Experiment gives Al2O3 (C2/m) a = 11.795, b = 2.91, c = 5.621 Å (powder, diffraction structure refinement, on the paper's own axes). Calculations on θ-Al2O3 in C2/m with DFT-PBE yield a lattice constant a of 11.94 Å, a lattice constant b of 2.941 Å and a lattice constant c of 5.671 Å. With DFT-PBE, we obtain for hcp copper (at a (0001) biaxial strain of -1.2%) (remark: doubtful) a density of states within about 0.4 eV of the Fermi level of 0.304 states/eV per atom. Calculations on a (11-20)-oriented surface of Cd2SeTe in P3m1, #156 (6.6-Å-thick slab) with DFT (LDA) yield an ionization energy of 5.77 eV. Calculations on a neutral Rb vacancy in RbKRhF6 in F-43m (36-atom cell) with DFT-PBE (remark: doubtful) yield a density of states within about 0.4 eV of the Fermi level of 0.505 states/eV per atom and a spin polarisation near the Fermi level of -81.59 %. Calculations on B20 RhSn with DFT-PBEsol (remark: doubtful) yield a density of states within about 0.2 eV of the Fermi level of 0.229 states/eV per atom. With r2SCAN+rVV10, we obtain for B2NP in R3m, #160 a computed widest gap near the Fermi level of 0.518 eV and a computed gap between filled and empty levels of 0.518 eV. With DFT-PBE, we obtain for TaSbO5 in C2/m, #12 a computed widest gap near the Fermi level of 1.714 eV and a computed gap between filled and empty levels of 1.714 eV. Calculations on the (110) surface of B2 RuTi in Pm-3m (8.7 Å film) with revPBE yield a work function of 4.39 eV. Calculations on LaY2BiSe4 in P4/mmm with PET-OMat-S (machine-learned potential) yield a highest zone-centre vibration of the computed cell of 193.4 cm⁻¹. Calculations on a free-standing 2D crystal of HfZrS2Se2 with rSCAN yield an ionization energy of 6.07 eV. As measured, CuAlSe2 (I-42d) has a volume of 21.54 Å³/atom (diffraction). Calculations on chalcopyrite copper aluminum selenide with PET-MAD-S 1.6+D3(BJ) (machine-learned potential) yield a volume of 21.3 Å³/atom. With DFT-PBEsol, we obtain for a neutral vacant Si site (Va_Si) (site 1 of 2) in GeSi3O8 in P-4, #81 (24-atom supercell, referenced to the pure elements) a defect formation energy of 15.61 eV.